Computed values

Compound  Symmetry  System  measured  Theory  Result
trigonal CuBiTe2  P3m1  -  -  PET-OMat-S (machine-learned potential)  single-crystal elastic constant C11 40.91 GPa; single-crystal elastic constant C12 24.33 GPa; single-crystal elastic constant C13 31.76 GPa; single-crystal elastic constant C33 67.02 GPa; single-crystal elastic constant C44 -13.08 GPa
trigonal YLuO3  P3m1  P3m1-ordered, unlike-pair fraction 33%  -  MACE-MPA-0 (machine-learned potential)  cell volume per atom 13.3 Å^3/atom
monoclinic HfZrGe2O8  P2  (100) biaxial strain, ε_∥ = +1%, ε_⊥ = 0  -  r2SCAN  total energy per atom referenced to zero strain 2.774 meV atom⁻¹; direction-averaged in-plane stress σ_ip (positive for tension) 4.017 GPa
orthorhombic MnS2  Pnnm  -  MnS2 (Pa-3): ordered moment 5 μB (for Mn, 4.2 K)  r2SCAN  D(E) averaged from about 0.2 eV below to about 0.2 eV above E_F 0.363 states/eV per atom; largest single-site spin moment (m_max) 2.611 μB
tetragonal FeGa3  P4_2/mnm  (001) biaxial strain, ε = +2.4%  unstrained FeGa3 (P42/mnm): volume 16.12 Å³/atom (diffraction)  PET-OMat-S (machine-learned potential)  cell volume per atom 16.4 Å^3/atom
Ti2C  Fd-3m  -  -  SevenNet-0 (machine-learned potential)  cell volume per atom 13.4 Å^3/atom
hexagonal AuCuSn2  P-6m2  (0001) biaxial strain, ε = -0.8%  -  MACE-MPA-0 (machine-learned potential)  total energy per atom referenced to zero strain 0.978 meV atom⁻¹; direction-averaged in-plane stress σ_ip (positive for tension) -0.912 GPa
GeSi3O8  C2/m  -  -  PBE  hole effective mass (harmonic mean over directions) 1.270 m0
orthorhombic KYHf2S6  Amm2  -  -  MACE-MPA-0 (machine-learned potential)  E_f -1.50 eV/atom
tetragonal Ti2CrC2N  I4mm  -  -  PBEsol  E_f -0.90 eV/atom
WMoS4  -  sheet, +2% uniaxial strain in its plane, at right angles to a shortest lattice vector  -  GFN1-xTB (tight binding)  total energy per atom referenced to zero strain 3.397 meV atom⁻¹; uniaxial membrane stress (negative in compression) 1.758 N/m
MnI2  C2/m  -0.8% uniaxial strain along [010]  unstrained MnI2 (trigonal, P-3m1): ordered moment 4.6 μB (for Mn, 1.3 K)  rev-vdW-DF2  hole effective mass (harmonic mean over directions) 0.642 m0; largest single-site spin moment (m_max) 4.292 μB; total energy per atom referenced to zero strain 0.308 meV atom⁻¹; σ_uniaxial (tensile > 0) -0.364 GPa
GeZr3O8  Pmmm  -  -  PBE0  computed lowest direct band-gap energy E_dir 3.259 eV
fcc Cu  -  -  density 8.93 g/cm³ (fcc), a = 3.61 Å (cubic)  LDA  ρ 9.617 g/cm^3; mean nearest-neighbour distance 2.494 Å; cell parameter a 3.527 Å; shortest Cu–X distance (X any atom) 2.494 Å
rhombohedral MgLa2WO6  R-3  (11-20) biaxial strain, ε = +3.6%  -  r2SCAN  cell volume per atom 12.8 Å^3/atom
trigonal In2AlP3  P3m1  same cell size and shape as In2AlAs3  -  GW (G₀W₀@PBE)  computed band-gap energy 1.06 eV